Simulation summary

| Compound | Space group | System | Functional | Remark | Result | experiment |
|---|---|---|---|---|---|---|
| SrPtIn4 | No. 63 | hydrogen interstitial | r²SCAN | in a cell of 24 atoms | single-atom hydrogen binding energy in the host -0.29 eV; relaxation volume of one H interstitial 3.4 Å3 | - |
| FeGa2(PO4)3 | No. 5 | - | r2SCAN+U | - | incompressibility 36 GPa | - |
| NaCl-type tin telluride | - | - | r2SCAN+rVV10 | - | theoretical band-gap energy 0.07 eV | band gap = 0.2 eV |
| pyrite-type CdS2 | - | - | r2SCAN+rVV10 | - | net magnetic moment μ 0.00 μ_B/atom | - |
| CuMg2GaSe4 | No. 121 | - | DD-RSH-CAM with spin-orbit coupling | - | theoretical DD-RSH-CAM minimum direct gap minus fundamental gap 0.00 eV | - |
| ordered Hf0.25Zr0.75 | No. 194 | (10-12) face | r²SCAN | - | vacuum work function 3.52 eV | - |
| ordered KTe0.5S1.5 | No. 14 | - | Slack's formula on r2SCAN+rVV10's elastic constants | - | Slack-model lattice thermal conductivity κL at 300 K 0.6 W m⁻¹ K⁻¹ | - |
| Y4BiTe3 | No. 139 | - | r2SCAN+rVV10 | - | elongation of the equilibrium morphology 1; Wulff shape flatness 1.11; relative area of the most exposed facet family in the Wulff construction 64 %; weighted surface energy of the Wulff shape 0.595 J m-2; nanoparticle formation energy (size 5 nm) -1.295 eV atom⁻¹ | - |
| Li2CdGeS4 | Pmn21 | - | HSE06 | - | theoretical smallest direct gap 3.46 eV; theoretical band-gap energy (incl. SOC) 3.45 eV | optical gap = 3.1 eV (diffuse-reflectance spectroscopy), band gap = 3.1 eV |
| Pt3TlAs | No. 99 | - | r2SCAN+rVV10 | - | density 15.41 g/cm3; decomposition energy (negative if stable) -24 meV/atom; atomization energy per atom 5.04 eV atom⁻¹; N(EF) 0.18 per eV per atom | - |
| Cu5Si2 | C2/m | - | r²SCAN | - | rigidity modulus 55 GPa; elastic modulus 148 GPa | - |
| La15Cu16InO48 | No. 146 | - | r2SCAN+U | - | enthalpy of formation -2.19 eV atom⁻¹ | - |
| GaAl4Sb5 | Imm2 | - | r²SCAN | - | ε∞ (r2SCAN) 10.93 | - |
| Ca5Ir3O12 | No. 189 | - | r²SCAN | - | enthalpy of formation -2.16 eV atom⁻¹ | - |
| Fe2Co13 | C2/m | - | r²SCAN | - | net magnetic moment μ 2.04 μ_B/atom | - |
| BaAg4Te3 | No. 123 | - | r2SCAN+rVV10 | - | rigidity modulus 13 GPa; elastic modulus 37 GPa | - |
| ZnHfO3 | No. 161 | - | HSE06 | - | theoretical smallest direct gap 5.38 eV; theoretical band-gap energy (incl. SOC) 5.38 eV | - |
| Ca3In2O6 | No. 26 | - | HSEsol | - | net magnetic moment μ 0.00 μ_B/atom | - |
| Nb3GaC2 | P63/mmc | neutral Ga vacancy | r²SCAN | - | total magnetic moment difference (cell with one vacancy minus perfect cell) 0.00 μB | - |
| Ag2InGaTe2Se2 | C2 | - | r2SCAN+rVV10 | - | density 5.85 g/cm3; decomposition energy (negative if stable) 23 meV/atom; atomization energy per atom 3.18 eV atom⁻¹ | - |
| hP12-tungsten diboride | - | - | PBEsol | - | atomic volume 9.1 Å^3/atom | volume = 8.91 Å³/atom (diffraction) |
| ScIrIn5 | No. 123 | - | r²SCAN | - | density 8.78 g/cm3; decomposition energy (negative if stable) -11 meV/atom; atomization energy per atom 3.70 eV atom⁻¹; N(EF) 0.32 per eV per atom | - |
| MgTaN2 | No. 141 | - | r²SCAN | - | incompressibility 263 GPa | - |
| In4Se3S2 | No. 12 | - | r2SCAN+rVV10 | - | density 4.93 g/cm3; decomposition energy (negative if stable) 87 meV/atom; atomization energy per atom 3.38 eV atom⁻¹ | - |